WC gives Ga2PAs (space group R-3m) (on the lattice of Al2PAs) a computed band gap of 0.00 eV. When unstrained Ga2PAs (alloy, F-43m) is measured, the band gap is 2.0 eV (300 K).